{"compound": "Lu2HfO5", "space_group": "C2/c", "method": "SevenNet-l3i5 (machine-learned potential)", "remark": "without LO-TO splitting", "highest zone-center phonon [cm⁻¹]": 690}
{"compound": "LaPt4Al3", "space_group": "R-3m", "method": "PET-OMat-S (machine-learned potential)", "remark": "without LO-TO splitting", "highest zone-center phonon [cm⁻¹]": 337}
{"compound": "CoMn", "space_group": "Pm-3m", "method": "DFT (PBEsol)", "remark": "without LO-TO splitting", "highest zone-center phonon [cm⁻¹]": 274}
{"compound": "PtRh3", "space_group": "Pm-3m", "method": "r2SCAN meta-GGA", "remark": "without LO-TO splitting", "highest zone-center phonon [cm⁻¹]": 227}
{"compound": "MoRhCu2", "space_group": "P4/mmm", "method": "DFT (PBEsol)", "remark": "without LO-TO splitting", "highest zone-center phonon [cm⁻¹]": 244}
{"compound": "ordered Ga0.25Al0.75As0.25Sb0.75", "space_group": "Amm2", "system": "at 4 GPa", "method": "PET-OMAD-S (machine-learned potential)", "remark": "without LO-TO splitting", "highest zone-center phonon [cm⁻¹]": 370}
{"compound": "VMo3Cu4Al4", "space_group": "I4mm", "system": "at 4 GPa", "method": "r2SCAN meta-GGA", "remark": "without LO-TO splitting", "highest zone-center phonon [cm⁻¹]": 330}
{"compound": "Pb2ZnSnTe4", "space_group": "P4mm", "method": "r2SCAN meta-GGA", "remark": "without LO-TO splitting", "highest zone-center phonon [cm⁻¹]": 139}
{"compound": "ZnSn5", "space_group": "Cmmm", "method": "DFT-LDA", "remark": "doubtful: it relaxed to a cell whose proportions differ from the given one's by over 8%; without LO-TO splitting", "highest zone-center phonon [cm⁻¹]": 141}
{"compound": "Hf2ZrCuN", "space_group": "P4/mmm", "method": "DFT (PBEsol)", "remark": "without LO-TO splitting", "highest zone-center phonon [cm⁻¹]": 635}
{"compound": "La2CoSn", "space_group": "R3m", "system": "+0.8% biaxial strain in the (11-20) plane", "method": "DFT (PBEsol)", "remark": "without LO-TO splitting", "highest zone-center phonon [cm⁻¹]": 191}
{"compound": "chalcopyrite ZnGeAs2", "method": "DFT (PBEsol)", "remark": "without LO-TO splitting", "highest zone-center phonon [cm⁻¹]": 268, "measured": "highest zone-centre phonon = 276 cm⁻¹ (room-temperature micro-Raman)"}
{"compound": "AsSeBr", "space_group": "P3m1", "method": "rev-vdW-DF2", "remark": "without LO-TO splitting", "highest zone-center phonon [cm⁻¹]": 255}
{"compound": "Y2ZrP3", "space_group": "I4/mmm", "method": "r2SCAN meta-GGA", "remark": "without LO-TO splitting", "highest zone-center phonon [cm⁻¹]": 334}
{"compound": "MgRuGa", "space_group": "Pmmm", "system": "+0.8% biaxial strain in the (100) plane", "method": "DFT (PBEsol)", "remark": "without LO-TO splitting", "highest zone-center phonon [cm⁻¹]": 312}
{"compound": "ZnNbF6", "space_group": "P312", "system": "at 20 GPa", "method": "DFT (PBEsol)", "remark": "without LO-TO splitting", "highest zone-center phonon [cm⁻¹]": 676}
{"compound": "Y3CoAl3Si2", "space_group": "P-62m", "method": "SG4", "remark": "without LO-TO splitting", "highest zone-center phonon [cm⁻¹]": 346}
{"compound": "NaCdPO4", "space_group": "I-4", "method": "r2SCAN meta-GGA", "remark": "without LO-TO splitting", "highest zone-center phonon [cm⁻¹]": 1017}
{"compound": "HfNb2V3N6", "space_group": "P312", "method": "MACE-MPA-0 (machine-learned potential)", "remark": "without LO-TO splitting", "highest zone-center phonon [cm⁻¹]": 548}
{"compound": "LaSbO4", "space_group": "I4_1/a", "method": "r2SCAN+D3(BJ)", "remark": "without LO-TO splitting", "highest zone-center phonon [cm⁻¹]": 743}
{"compound": "Ba4BiAsO8", "space_group": "Cmmm", "system": "-1.5% uniaxial strain along [100]", "method": "MACE-MPA-0 (machine-learned potential)", "remark": "without LO-TO splitting", "highest zone-center phonon [cm⁻¹]": 617}
{"compound": "SeOF2", "space_group": "P2_1/m", "system": "at 2 GPa", "method": "r2SCAN+D3(BJ)", "remark": "without LO-TO splitting", "highest zone-center phonon [cm⁻¹]": 1030}
{"compound": "Sn4SiGe3", "space_group": "Pmm2", "system": "+2.25% shear strain between [001] and [100]", "method": "GFN1-xTB (tight binding)", "remark": "without LO-TO splitting", "highest zone-center phonon [cm⁻¹]": 292}
{"compound": "TlTaF6", "space_group": "R-3m", "method": "PET-MAD-S 1.6 (machine-learned potential)", "remark": "without LO-TO splitting", "highest zone-center phonon [cm⁻¹]": 668}
{"compound": "Tl2HfBr2I4", "space_group": "C2/m", "method": "r2SCAN meta-GGA", "remark": "without LO-TO splitting", "highest zone-center phonon [cm⁻¹]": 199}
{"compound": "CsLaS2", "space_group": "R-3m", "method": "DFT (PBEsol)", "remark": "without LO-TO splitting", "highest zone-center phonon [cm⁻¹]": 238}
{"compound": "Ca2PtPd", "space_group": "Fm-3m", "method": "r2SCAN meta-GGA", "remark": "without LO-TO splitting", "highest zone-center phonon [cm⁻¹]": 224}
{"compound": "ordered ScP0.25As0.75", "space_group": "Cmmm", "system": "+3% uniaxial strain along [010]", "method": "PET-OMat-S (machine-learned potential)", "remark": "without LO-TO splitting", "highest zone-center phonon [cm⁻¹]": 283}
{"compound": "NaBeAs", "space_group": "P4/nmm", "method": "PET-OMat-S+D3(BJ) (machine-learned potential)", "remark": "without LO-TO splitting", "highest zone-center phonon [cm⁻¹]": 534}
{"compound": "fluorite-type PtAl2", "system": "+1.2% uniaxial strain along [111]", "method": "MEAM (force field)", "remark": "without LO-TO splitting", "highest zone-center phonon [cm⁻¹]": 396}
{"compound": "Ca2Ni3", "space_group": "P-3m1", "method": "DFT (PBEsol)", "remark": "without LO-TO splitting", "highest zone-center phonon [cm⁻¹]": 296}
{"compound": "Y6Ge3Se2S", "space_group": "C2/m", "system": "+1.5% biaxial strain in the (001) plane", "method": "SevenNet-l3i5 (machine-learned potential)", "remark": "without LO-TO splitting", "highest zone-center phonon [cm⁻¹]": 192}